[HSE06 hybrid DFT] NaAlSiSe₄ in I4̄, constrained to the AgAlSiSe₄ lattice: calculated band gap Eg = 3.6 eV
[optPBE-vdW] ordered GaSb₀.₅As₀.₅ in Cm: calculated band gap Eg = 0.0 eV [lab value: GaSb0.5As0.5 (alloy, F-43m): band gap = 0.81 eV]
[DFT-LDA] Mg₃ZnCd₂Cl₆ in C2/m: calculated band gap Eg = 0.3 eV
[r²SCAN0] hafnium(IV) nitride (Hf₃N₄) in R3̄m: calculated band gap Eg = 2.9 eV [lab value: Hf3N4 (I-43d): band gap = 2.05 eV (soft X-ray absorption and emission spectroscopy)]
[DFT (PBEsol)] Ta₂W₃Mo₂ in R3̄m: calculated band gap Eg = 0.0 eV
[r²SCAN+SOC] NaMgAgF6 in P312 (remark: doubtful: the cells may be in different spin or electronic states, so their differences needn't come from the stated change): calculated band gap Eg = 0.0 eV
[WC] ordered Mg₀.₅Zn₀.₅O in P3m1: calculated band gap Eg = 1.8 eV [lab value: Mg0.5Zn0.5O (alloy): band gap = 4.5 eV (film, metastable solid solution)]
[r2SCAN meta-GGA] LaPbO2Br in I4mm, +1% biaxial strain in the (001) plane: calculated band gap Eg = 3.3 eV
[r²SCAN+D3(BJ)-ATM+SOC] La₃Au₃SbP₂H₃ in R3: calculated band gap Eg = 0.4 eV
[DFT (PBEsol)] TiPtGe in P6₃mc: calculated band gap Eg = 0.0 eV
[HISS] Cu₂ZnGeTe₄ in I4̄, (110) biaxial strain, ε∥ = +1%, ε⊥ = 0: calculated band gap Eg = 1.0 eV
[LAK] Hf2MoPt in Fm-3m: calculated band gap Eg = 0.0 eV
[DD-RSH-CAM] ordered In₀.₂₅Al₀.₇₅As in I4̄2m: calculated band gap Eg = 2.1 eV
[DD-r²SCANH] NaMgBO₃ in P1̄: calculated band gap Eg = 8.3 eV
[M05] 4H-SiC in P63mc: calculated band gap Eg = 4.0 eV [lab value: band gap = 3.29 eV (4H)]
[SCAN0] ordered In₀.₅Ga₀.₅N in P4̄m2, (100) biaxial strain, ε∥ = +2%, ε⊥ = 0: calculated band gap Eg = 1.9 eV [lab value: In0.5Ga0.5N (alloy, wurtzite, P63mc): band gap = 1.75 eV (film, 295 K, optical absorption)]
[evGW0@PBEsol] bismite (bismuth trioxide): calculated band gap Eg = 3.2 eV [lab value: band gap = 2.79 eV (monoclinic alpha (JCPDS 71-2274), powder, UV-vis diffuse reflectance)]
[HSE12s] Zr₂Ti₂SnSb in I4mm: calculated band gap Eg = 0.0 eV
[HSE06 hybrid DFT] SiSn in Fmmm, +1.6% biaxial strain in the (010) plane: calculated band gap Eg = 0.0 eV
[r2SCAN meta-GGA] Au2SiSb in R-3m: calculated band gap Eg = 0.0 eV
[AM05] CdPb₄S₂Se₃ in Imm2: calculated band gap Eg = 0.8 eV
[HSE06 hybrid DFT] Zr₂Se in P6₃/mmc, (112̄0) biaxial strain, ε∥ = +1.5%, ε⊥ = 0: calculated band gap Eg = 0.0 eV
[SOGGA11] NiPd₅GeSi₂ in Amm2: calculated band gap Eg = 0.0 eV
[evGW@r²SCAN] Mg₂NH in R3̄m: calculated band gap Eg = 2.7 eV